PET-MAD-S 1.6 (machine-learned potential) run on TiTa2NbC4 (No. 12) finished: mean atomic volume = 10.9 A^3/atom
PBE+D3(BJ) run on W2Mo2SeTe7 (No. 6), (001) biaxial strain, ε = +1% finished: mean atomic volume = 24.2 A^3/atom
r2SCAN run on GeC3O8 (No. 5), +1% uniaxial deformation along [100] finished: mean atomic volume = 8.9 A^3/atom
PET-OMat-S+D3(BJ) (machine-learned potential) run on Hf2ZrSe6 (No. 164), (0001) biaxial strain, ε = -2.4% finished: mean atomic volume = 23.4 A^3/atom
PBEsol run on CrTi3MoN5 (No. 107) (remark: not the ground state) finished: mean atomic volume = 9.3 A^3/atom
PBE run on InGaSeTe (No. 132) finished: mean atomic volume = 28.9 A^3/atom
r2SCAN run on ordered Hf0.8Ti0.2N (No. 139) finished: mean atomic volume = 11.2 A^3/atom
PBE run on CdSnSeTe (No. 156) finished: mean atomic volume = 34.7 A^3/atom
PET-MAD-S 1.6 (machine-learned potential) run on ordered Hf0.5Zr0.5 (No. 8) finished: mean atomic volume = 23.1 A^3/atom
PBEsol run on olivine lithium ferrophosphate, (001) biaxial strain, ε = -1% finished: mean atomic volume = 10.1 A^3/atom; vs experiment: unstrained LiFePO4 (Pnma): volume = 10.40 Å³/atom (293 K, diffraction)
PBE run on RbKCa2F6 (No. 225), +1% uniaxial deformation along [001] finished: mean atomic volume = 18.3 A^3/atom
PBEsol run on ScTaV2Re2 (No. 44), at p = 12 GPa finished: mean atomic volume = 15.0 A^3/atom
GFN1-xTB (tight binding) run on ordered W0.75Mo0.25S2 (No. 187), at p = 6 GPa finished: mean atomic volume = 15.8 A^3/atom
PBEsol run on SrHfCu10 (No. 191), (10-10) biaxial strain, ε = -0.75% finished: mean atomic volume = 14.1 A^3/atom
r2SCAN run on bütschliite K2CaC2O6, (0001) biaxial strain, ε = +1.5% finished: mean atomic volume = 13.9 A^3/atom; vs experiment: unstrained K2CaC2O6 (R-3m): volume = 13.76 Å³/atom (diffraction)
SevenNet-0 (machine-learned potential) run on BiNbO4 (Cmmm) finished: mean atomic volume = 14.7 A^3/atom; vs experiment: BiNbO4 (P-1): volume = 13.55 Å³/atom (diffraction)
rev-vdW-DF2 run on CrPC (No. 166) finished: mean atomic volume = 10.9 A^3/atom
PET-OMat-S (machine-learned potential) run on TaSiC2 (No. 156), (0001) biaxial strain, ε = -1.5% finished: mean atomic volume = 12.1 A^3/atom
MACE-MPA-0 (machine-learned potential) run on TlGaPAs (No. 25), (001) biaxial strain, ε = -0.75% finished: mean atomic volume = 25.5 A^3/atom
MACE-MPA-0 (machine-learned potential) run on ZrWN2 (No. 123) finished: mean atomic volume = 11.3 A^3/atom
PBEsol run on Cs2Al2Br3Cl3 (No. 42) finished: mean atomic volume = 30.2 A^3/atom
PBE run on BiVTe4 (No. 65), at p = 0.5 GPa finished: mean atomic volume = 33.7 A^3/atom
PBEsol run on TaNb3C2N2 (No. 25) finished: mean atomic volume = 10.9 A^3/atom
PET-OMAD-S (machine-learned potential) run on In8P7As (Fmm2), +1% biaxial strain in the (001) plane finished: mean atomic volume = 26.0 A^3/atom